| compound | symmetry | case | functional | remark | result | observed |
|---|---|---|---|---|---|---|
| AgZn₂GaSe₄ (silver zinc gallium selenide) | Pm, #6 | germanium at the gallium position, 1 in 4 | DFT-LDA | doubtful: the moment doesn't fit the electron count, so bands are partly filled on this k-mesh | calculated largest E_g near the Fermi energy 0.714 eV; calculated HOMO-LUMO gap 0.000 eV | - |
| Sb₄O₅Cl₂ | P2₁/c, #14 | sulfur at the chlorine position, 1 in 8 | DFT-LDA | - | calculated largest E_g near the Fermi energy 2.075 eV; calculated HOMO-LUMO gap 0.207 eV | undoped Sb4O5Cl2 (monoclinic, P21/c): band gap 3.36 eV (powder, UV-vis diffuse reflectance) |
| CoAlCl₆ (cobalt aluminum chloride) | - | germanium at the cobalt position in a sheet, 1 in 4 | HISS | doubtful: the cells may be in different spin or electronic states, so their differences needn't come from the stated change | calculated largest E_g near the Fermi energy 1.224 eV; net spin magnetic moment per cell 9 μB; maximum spin magnetic moment on a single atom 3.115 μB | - |
| ordered Ga₀.₃₇₅Al₀.₆₂₅P | R3m, #160 | neutral missing gallium atom (site 1 of 3), 48-atom cell | GGA-PBEsol | - | calculated largest E_g near the Fermi energy 0.763 eV; calculated HOMO-LUMO gap 0.000 eV | - |
| Pb4SnS4Se | C2/m | neutral Sn interstitial, 30-atom cell | HSE | - | calculated largest E_g near the Fermi energy 0.245 eV; calculated HOMO-LUMO gap 0.245 eV | - |
| Pb3Hf2SnO9 | P3m1 | S substituting for O (site 2 of 3), 1 in 18 | DD-r²SCANH | - | calculated largest E_g near the Fermi energy 3.228 eV; calculated HOMO-LUMO gap 3.228 eV | - |
| KSbO₃ | Fd3̄m, #227 | arsenic at the antimony position, 1 in 8 | r²SCAN | - | calculated largest E_g near the Fermi energy 1.684 eV; calculated HOMO-LUMO gap 1.684 eV | - |
| Ga5AlP6 | Pmm2 | neutral P vacancy (site 3 of 4), 24-atom cell | HSE | doubtful | calculated largest E_g near the Fermi energy 0.928 eV; net spin magnetic moment per cell 0.500 μB; maximum spin magnetic moment on a single atom 0.071 μB | - |
| chalcopyrite-type CuPN₂ | - | fluorine at the nitrogen position, 1 in 16 | r²SCAN0 | - | calculated largest E_g near the Fermi energy 3.773 eV; calculated HOMO-LUMO gap 3.773 eV | - |
| ordered In₀.₆₂₅Ga₀.₃₇₅As | Pm, #6 | - | HSE | - | calculated largest E_g near the Fermi energy 0.546 eV; calculated HOMO-LUMO gap 0.546 eV | - |
| CsRbPdSe₂ (cesium rubidium palladium selenide) | Imm2, #44 | neutral oxygen in an interstitial position, 35-atom cell | DD-r²SCANH | - | calculated largest E_g near the Fermi energy 2.285 eV; calculated HOMO-LUMO gap 2.285 eV | - |
| Sn₄ZrS₂Se₈ | P3m1, #156 | - | rVV10 | - | calculated largest E_g near the Fermi energy 0.382 eV; calculated HOMO-LUMO gap 0.382 eV | - |
| CuTa₂O₆ (copper tantalum oxide) | Immm, #71 | silver at the copper position (site 2 of 2), 1 in 4 | HSE | doubtful | calculated largest E_g near the Fermi energy 1.683 eV | undoped CuTa2O6 (phase not stated): band gap 2.4 eV |
| LiRuF₆ (lithium ruthenium fluoride) | P312, #149 | - | HSEsol | - | calculated largest E_g near the Fermi energy 3.305 eV; calculated HOMO-LUMO gap 3.305 eV; maximum spin magnetic moment on a single atom 2.262 μB | - |
| Ba₂BiI (barium bismuth iodide) | R3̄m, #166 | - | HSE | - | calculated largest E_g near the Fermi energy 1.319 eV; calculated HOMO-LUMO gap 1.319 eV | - |
| stannite-type SnCdCu₂S₄ | - | mercury at the copper position, 1 in 8 | HSE | - | calculated largest E_g near the Fermi energy 0.790 eV; calculated HOMO-LUMO gap 0.000 eV | undoped SnCdCu2S4 (tetragonal, I-42m): band gap 1.4 eV |
| Sr4SnO6 | R-3c | neutral Sr interstitial, 44-atom cell | GGA-PBEsol | - | calculated largest E_g near the Fermi energy 1.576 eV; calculated HOMO-LUMO gap 1.576 eV | - |
| BiSbTe2Se | - | neutral Te-on-Se antisite (next to 3 Sb) in a sheet, 20-atom cell | PBEsol+D3(BJ) | - | calculated largest E_g near the Fermi energy 0.686 eV; calculated HOMO-LUMO gap 0.686 eV | - |
| CsTlO₂ (cesium thallium oxide) | R3̄m, #166 | neutral missing cesium atom, 28-atom cell | HSE | - | calculated largest E_g near the Fermi energy 1.526 eV; calculated HOMO-LUMO gap 0.259 eV; net spin magnetic moment per cell 1 μB; maximum spin magnetic moment on a single atom 0.136 μB | - |
| NaLi2BiBr6 | R3 | neutral Bi-on-Li antisite (site 1 of 2), 40-atom cell | DD-RSH-CAM | - | calculated largest E_g near the Fermi energy 3.703 eV; calculated HOMO-LUMO gap 3.703 eV | - |
| La₄Ti₃O₁₂ (lanthanum titanium oxide) | R3̄, #148 | - | HSE | - | calculated largest E_g near the Fermi energy 4.580 eV; calculated HOMO-LUMO gap 4.580 eV | band gap 3.9 eV (powder, diffuse reflectance) |
| Ba₂WO₅ (barium tungsten oxide) | Pnma, #62 | titanium at the tungsten position, 1 in 4 | M05-2X | doubtful | calculated largest E_g near the Fermi energy 5.237 eV | undoped Ba2WO5 (Pnma): band gap 3.9 eV (powder, UV-vis diffuse reflectance) |
| Ir₃Na₃Cs₆O₂Cl₁₆ | P1, #1 | close pair | HSE | - | calculated largest E_g near the Fermi energy 1.874 eV; calculated HOMO-LUMO gap 1.874 eV; net spin magnetic moment per cell 2 μB; maximum spin magnetic moment on a single atom 0.696 μB; energy of the pair relative to the two isolated defects -0.230 eV | - |
| thortveitite (Sc2Si2O7) | C2/m | - | PBEsol+SOC | - | calculated largest E_g near the Fermi energy 4.351 eV; calculated HOMO-LUMO gap 4.351 eV | - |